orthorhombic ZrP2S6 [Fdd2] by LAK → calculated smallest direct gap 2.594 eV
R8 silicon, under an applied pressure of 7.5 GPa by LDA → volume 16 Å³ per atom [expt.: Si (Fd-3m) at ambient pressure: volume = 20.02 Å³/atom (298 K, diffraction)]
monoclinic GeSi5 [P2/m] by LDA (remark: doubtful) → mean electron effective mass 0.26 electron masses
orthorhombic AlGa2P3 [C222] by PBE → volume 21 Å³ per atom
beta-PdBi, +0.5% equibiaxial strain in (001) by PBE (remark: doubtful) → energy relative to the unstrained cell 0.327 meV/atom
monoclinic VNb2N3 [C2/m], +1% equibiaxial strain in (001) by PET-OMat-S (machine-learned potential) → volume 10 Å³ per atom
orthorhombic MoWNb2 [Pmm2], +2% equibiaxial strain in (001) by PBE → calculated band gap 0.0 eV
hexagonal Ga9Co2Gd [P6/mmm] by PBE+U → formation energy -0.3 eV per atom